Q: What does PBEsol+DMFT give for rhombohedral V4IrNi3 [R-3m] (at 6 GPa)?
A: The max. long-lived d moment (PM state) is 0.683 μ_B, the largest equal-time local magnetic moment of any d shell is 2.032 μ_B and the ratio of the quasiparticle effective mass to the band mass is 1.546.

Q: What does DFT (PBEsol) give for double perovskite strontium cobalt tungstate [I4/m]?
A: The cell volume per atom is 12.1 A^3/atom.
Measurements on Sr2CoWO6 (P21/c) find a volume of 12.39 Å³/atom (diffraction).

Q: What does DFT-LDA give for trigonal CsKTeSe [P3m1] (+2.4% uniaxial strain along [11-20]) (remark: doubtful: it relaxed to a cell whose proportions differ from the given one's by over 8%)?
A: The cell volume per atom is 39.4 A^3/atom.

Q: What does DFT (PBEsol) give for SrCa2PbTe4 [P2/m]?
A: The unit-cell edge length a is 7.859 angstrom, the unit-cell parameter b is 4.538 angstrom, the unit-cell parameter c is 7.890 angstrom, the D_calc is 5.540 g/cm3, the average nearest-neighbor distance is 3.184 angstrom and the lattice angle β of the conventional cell is 109.4 degrees.

Q: What does HSE06+D3(BJ) give for triclinic C46H44N6O2 [P-1]?
A: The theoretical Eg (direct) is 1.244 eV.

Task: estimate the HSE06+D3 result for triclinic C8H10N14O4 [P-1] (-2% biaxial strain in the (001) plane).
Answer: theoretical electronic band gap 3.11 eV

Q: What does PET-OMat-S+D3(BJ) (machine-learned potential) give for Ti3InN [Pm-3m] (+2.4% biaxial strain in the (111) plane)?
A: The strain energy is 10.30 meV atom⁻¹ and the mean in-plane stress (negative in compression) is 4.751 GPa.

Task: estimate the r2SCAN+SOC result for tetragonal Pb2HfNbO6 [I4/mmm].
Answer: mean density of states in a window of roughly ±0.4 eV centred on EF 0.458 states/eV per atom

Q: What does DFT-LDA give for tetragonal Ir4HgGa3 [P4/mmm]?
A: The cell volume per atom is 14.3 A^3/atom.

Q: What does r2SCAN meta-GGA give for rhombohedral Hf2CrMn3 [R-3m] (+1.2% biaxial strain in the (10-10) plane) (remark: doubtful)?
A: The total magnetic moment per atom is 0.53 μB per atom.

Task: estimate the rev-vdW-DF2 result for trigonal CaPbZn2O2S2 [P3m1] (on the lattice of SrPbZn2O2S2).
Answer: average nearest-neighbor distance 2.171 angstrom and mean bond length between the Ca site and its 3 nearest neighbours 2.317 angstrom

Task: estimate the r2SCAN meta-GGA result for tetragonal MgScTi4Ni6 [I4/mmm] (-2.4% uniaxial strain along [110]).
Answer: cell volume per atom 13.9 A^3/atom